Calculated properties

HSE06 predicts that ZnHg₃S₂Se₂ [No. 5] has an electron effective mass of 0.06 m0.
r²SCAN+D4 predicts that GaAsS4 [I-4] has a formation enthalpy of -0.42 eV per atom.
optPBE-vdW predicts that Be₄Zn₄S₅Se₃ [No. 160] (remark: doubtful: it includes the strain energy of another functional's geometry) has a formation enthalpy of -0.91 eV per atom.
LDA gives GeBiTe₃ [No. 148] (under uniaxial strain of +3% in the [11̄00] direction) a theoretical minimum vertical band gap of 0.182 eV.
PET-OMAD-S (machine-learned potential) predicts that Ga₄PAs₂Sb [No. 115] has an atomic volume of 23.4 Å^3/atom.
HSE06 gives LiVOsGe [No. 216] (lattice parameters set to LiVOsSi values) a theoretical band gap E_g of 0.88 eV.
PBEsol gives HfTiNb₈ [No. 65] ((010) plane strained biaxially by +4.5%) a lattice constant a of 4.854 Å, a lattice constant b of 21.92 Å, a unit-cell parameter c of 3.414 Å, a crystal density of 8.862 g/cc, an avg. NN distance r_NN of 2.741 Å and a minimum distance from Nb to its nearest neighbors of 2.694 Å.
PBEsol gives NaSrScF₆ [No. 149] a stiffness matrix element C44 of 35.07 GPa, an isotropic Poisson ratio (VRH) of 0.308, a longitudinal wave velocity of the polycrystalline aggregate of 5.061 km s⁻¹, a transverse elastic wave velocity in the polycrystal of 2.667 km s⁻¹ and a Debye temperature derived from elastic moduli of 356.7 K.
PBEsol gives Ca₂AlF₈ [No. 12] (+1.5% shear deformation between [100] and [010]) a theoretical band gap E_g of 0.00 eV.
PET-OMAD-S (machine-learned potential) predicts that K2HgSnSe4 [I-42m] (at 4 GPa) has an atomic volume of 24.3 Å^3/atom. When K2HgSnSe4 (I-42m) at ambient pressure is measured, the volume is 28.27 Å³/atom (diffraction).
PBE0-1/3 predicts that Cs₂LiAlCl₆ [No. 225] (under 0.5 GPa) has a theoretical band gap E_g of 6.84 eV.
rVV10 gives dehydroxylated pyrophyllite (Al₂Si₄O₁₁) [No. 2] (under uniaxial strain of +0.75% in the [010] direction) an E(ε) − E(0) of 0.356 meV atom⁻¹ and a longitudinal stress in uniaxial tension (+) or compression (−) of 1.156 GPa.
HSE06 predicts that ZrTiPd₂Si₂ [No. 115] has an atomic volume of 17.5 Å^3/atom.
HSE06 gives SrCaZnAs₂ [No. 36] a formation enthalpy of -1.13 eV per atom.
r2SCAN predicts that scandium orthoniobate [No. 12] has a min. optical phonon freq. at Γ (imag. as negative) of 83.68 cm-1.
r2SCAN gives BaB2PbO6 [R-3] (+2% biaxial strain in the (10-10) plane) a min. optical phonon freq. at Γ (imag. as negative) of 73.74 cm-1, a mean high-frequency relative permittivity of 3.572 and a long-wavelength refractive index n_∞ averaged over polarisation directions of 1.890.
r2SCAN predicts that MgHg₄SeTe₄ [No. 160] has a crystal density of 6.950 g/cc, an avg. NN distance r_NN of 2.767 Å, a lattice constant a of 4.588 Å, a unit-cell parameter c of 55.68 Å and a mean distance between the magnesium site and the 4 closest atoms of 2.739 Å.
PBEsol predicts that Ag₂CdGeTe₄ [No. 82] has a formation enthalpy of -0.11 eV per atom.
r2SCAN gives Al₂Se₅ [No. 87] ((001) plane strained biaxially by +0.5%) a min. optical phonon freq. at Γ (imag. as negative) of 91.31 cm-1, a mean high-frequency relative permittivity of 8.090, a long-wavelength refractive index n_∞ averaged over polarisation directions of 2.844 and an extraordinary minus ordinary refractive index of -0.717.
Stillinger-Weber (force field) gives Cd3Zn5S6Se2 [P3m1] an arithmetic mean of the Voigt and Reuss shear moduli of 35.34 GPa, a polycrystalline Young's modulus (Hill) of 92.11 GPa, a stiffness matrix element C11 of 128.8 GPa, a stiffness matrix element C12 of 53.46 GPa, a stiffness matrix element C13 of 51.09 GPa and a stiffness matrix element C33 of 133.5 GPa.
vdW-DF2 gives PtCu3 [I4/mmm] an atomic volume of 14.3 Å^3/atom.
SevenNet-l3i5 (machine-learned potential) predicts that Y₆O [No. 162] has a compression modulus of 36 GPa.
MVS gives ScBi2SbS6 [P1] (-2.4% uniaxial strain along [001]) a theoretical band gap E_g of 2.13 eV.
r2SCAN predicts that CuSnF₆ [No. 2] has a maximum local spin moment of 0.818 Bohr magnetons.